First-principles data

| compound | space group | case | functional | remark | result | experiment |
|---|---|---|---|---|---|---|
| B6P | R-3m | +1.2% biaxial strain in the (0001) plane | PET-OMat-S (machine-learned potential) | - | direction-averaged lattice contribution to the thermal conductivity at 300 K 160.6 W/m·K; phonon thermal conductivity κph in the plane normal to c at 300 K 166.9 W/m·K; κL along the c axis at 300 K 148.0 W/m·K; mean phonon thermal conductivity κph at 300 K, excluding phonon-isotope scattering 179.8 W/m·K | unstrained B6P (rhombohedral, R-3m): thermal conductivity 0.38 W/(cm K); unstrained B6P (boron carbide type, R-3m): thermal conductivity 38 W/(m K) (polycrystal, 300 K) |
| clausthalite (PbSe) | - | - | DFT (PBE) | - | mean atomic volume 29.9 Å^3/atom | volume 28.71 Å³/atom (diffraction) |
| PtCu2Al | Fm-3m | - | EAM (force field) | - | mean atomic volume 12.8 Å^3/atom | - |
| GaP | - | - | DFT (PBEsol) | - | mean atomic volume 20.1 Å^3/atom | volume 20.24 Å³/atom (diffraction) |
| cubic RbMgF3 | - | - | DFT (PBEsol) | - | mean atomic volume 13.4 Å^3/atom | - |
| tetragonal TiIr3 | I4/mmm, no. 139 | - | PBE+SOC | - | mean atomic volume 14.7 Å^3/atom | TiIr3 (Pm-3m): volume 14.21 Å³/atom (diffraction) |
| delafossite CuAlO2 | R-3m, no. 166 | +0.5% equibiaxial strain in (0001) | rigid-ion Morse (force field) | - | lowest q = 0 optical phonon frequency ν_opt (minus sign if imaginary) -81.82 1/cm | - |
| Be | P63/mmc | +2.4% uniaxial strain along [0001] | DFT (r2SCAN) | doubtful | ab-plane electron-phonon resistivity at 300 K 3.129 μΩ-cm; λ 0.161 | unstrained Be (P63/mmc): resistivity 3.21 μΩ cm (in the basal plane, 293 K, critical evaluation of published data), electron–phonon coupling constant 0.23 (by McMillan's formula, from measured Tc with mu* = 0.13) |
| rock-salt KF | - | - | DFT (PBEsol) | - | Poisson's ratio (Voigt–Reuss–Hill average) 0.273; vL (polycrystal) 4.758 km/s; polycrystalline transverse sound velocity 2.660 km/s; ΘD (elastic) 333.3 K | Poisson's ratio 0.275 (isotropic average of measured elastic constants), longitudinal speed of sound 4.64 km/s (298 K), transverse speed of sound 2.55 km/s (rock salt, polycrystal), Debye temperature 336 K (from elastic constants at 4.2 K) |
| half-Heusler ScPdSb | - | - | DFT (PBEsol) | - | calculated minimum direct band gap 1.188 eV | - |
| rhombohedral HfNbC2 | R-3m, no. 166 | - | MACE-MPA-0 (machine-learned potential) | - | mean atomic volume 11.9 Å^3/atom | - |
| AlB2As3 | I-4m2 | - | DFT (PBE) | - | mean atomic volume 17.0 Å^3/atom | - |
| gamma-MoC | - | - | DFT (PBE) | - | mean atomic volume 10.4 Å^3/atom | - |
| MAX-phase Nb2CGa | - | - | SevenNet-l3i5 (machine-learned potential) | - | mean atomic volume 14.8 Å^3/atom | - |
| Na | P63/mmc | - | DFT (PBE) | - | average DOS within approximately ±0.4 eV of the Fermi level 0.463 states/eV per atom; E − E_bcc -1.60 meV/atom | - |
| tetragonal ordered GaP0.75As0.25 | P-4m2, no. 115 | - | DFT (PBEsol) | - | calculated energy gap 1.29 eV | GaP0.75As0.25 (alloy, F-43m): band gap 2.12 eV (300 K, indirect, single-crystal epitaxial film, optical measurement) |
| orthorhombic CuAl | Pmmn, no. 59 | using the AgAl cell parameters | DFT (r2SCAN) | - | average DOS within approximately ±0.2 eV of the Fermi level 0.313 states/eV per atom; ⟨vF⟩ 8.215 10⁵ m/s; intraband plasma frequency ωp (isotropic average) 7.001 eV; directionally averaged resistivity–mean free path product 10.83 10⁻¹⁶ Ω m² | - |
| Ti3AlB | Pm-3m | - | DFT (PBEsol) | - | average DOS within approximately ±0.2 eV of the Fermi level 0.594 states/eV per atom; Hill-averaged shear modulus GH 104.6 GPa; Young's modulus (Voigt–Reuss–Hill average) 250.1 GPa; elastic stiffness constant C11 328.1 GPa; elastic stiffness constant C12 41.46 GPa; elastic stiffness constant C44 84.55 GPa | - |
| ZnTe | - | pressure: 2 GPa | DFT-LDA | - | mean atomic volume 25.8 Å^3/atom | ZnTe (F-43m) at ambient pressure: volume 28.08 Å³/atom (diffraction) |
| hcp Os | - | +0.8% equibiaxial strain in (0001) | DFT (PBEsol) | - | average DOS within approximately ±0.2 eV of the Fermi level 0.596 states/eV per atom; ⟨vF⟩ 7.897 10⁵ m/s; intraband plasma frequency ωp (isotropic average) 8.443 eV; free-carrier plasma energy in the ab plane 7.897 eV; c-axis Drude plasma frequency 9.441 eV; directionally averaged resistivity–mean free path product 5.575 10⁻¹⁶ Ω m² | - |
| trigonal HfSiC2 | P3m1, no. 156 | -1.6% [1-100] uniaxial strain | SevenNet-0 (machine-learned potential) | - | total energy per atom referenced to zero strain 2.293 meV/atom; applied uniaxial stress (σ > 0 for tension) -3.532 GPa | - |
| tetragonal Na2HgO2 | I4/mmm, no. 139 | - | DFT (PBEsol) | - | unit-cell parameter a 3.408 Å; c-axis lattice parameter 13.31 Å; crystal density 5.985 g/cm³; mean distance to the closest neighbouring atom 2.119 Å | a = 3.42 Å |
| CdCl2-type CdBr2 | R-3m, no. 166 | +4.5% [11-20] uniaxial strain | HSE06@PBE | - | calculated energy gap 3.67 eV | unstrained CdBr2 (R-3m): band gap 4.47 eV |
| B11 TiAg | - | -1.5% equibiaxial strain in (001) | MACE-MPA-0 (machine-learned potential) | - | mean atomic volume 17.4 Å^3/atom | unstrained TiAg (P4/mmm): volume 17.17 Å³/atom (diffraction) |